DFT results

Na (space group Im-3m)
functional: r2SCAN+rVV10
elastic stiffness c33: 9.0 GPa
elastic stiffness c44: 6.5 GPa
elastic stiffness c66: 6.5 GPa
experimental value: C44 4.19 GPa (cubic, single crystal, 299 K)

monoclinic HfB2O5 (space group P21/c)
functional: SCAN
bulk modulus K: 251 GPa
experimental value: bulk modulus 223 GPa (single crystal, synchrotron single-crystal X-ray diffraction in a diamond anvil cell)

cubic Fe3Al2Si3O12 (space group Ia-3d)
functional: HSEsol
elastic stiffness c33: 320 GPa
elastic stiffness c44: 84.0 GPa
elastic stiffness c66: 84.0 GPa
experimental value: C44 94.4 GPa (almandine garnet, single crystal, 293 K, natural garnet)

monoclinic Zn2MoO4(SeO3) (space group P21), based on the r2SCAN crystal structure
functional: B3LYP
remark: it relaxed far from the starting structure
calculated direct band gap: 5.63 eV

Ni2VGa (space group Fm-3m)
functional: r2SCAN+rVV10
cell parameter a: 5.724 angstrom
experimental value: a = 5.806 Å (diffraction)

Cs2AgVS4 (space group Fddd)
functional: optB86b-vdW
cell parameter a: 5.792 angstrom
length of lattice vector b: 13.898 angstrom
c-axis lattice parameter: 23.926 angstrom
experimental value: a = 5.846, b = 13.943, c = 24.241 Å (on the paper's own axes)

cubic GaP
functional: SCAN
bulk modulus K: 90 GPa
experimental value: bulk modulus 91.43 GPa

triclinic FeGe(OH)6 (space group P1)
functional: DFT (PBE)
net spin moment: 0.29 Bohr magnetons per atom

anatase TiO2 (space group I41/amd)
functional: PBE0
remark: without LO-TO splitting
top zone-centre optical mode: 640 cm⁻¹
experimental value: highest zone-centre phonon 639 cm⁻¹ (anatase, powder, Raman)

B1 ZrC, based on the r2SCAN crystal structure
functional: r2SCAN with its own U and V
calculated band gap: 0.00 eV

cubic EuTiO3 (space group Pm-3m)
functional: DFT (PBEsol)
formation energy from the elements: -3.26 eV/atom

alpha-La
functional: PET-OMat, Reuss's bound at 300 K, on a structure that the potential relaxed and DFT didn't
bulk modulus K: 22 GPa
experimental value: bulk modulus 24.3 GPa (300 K)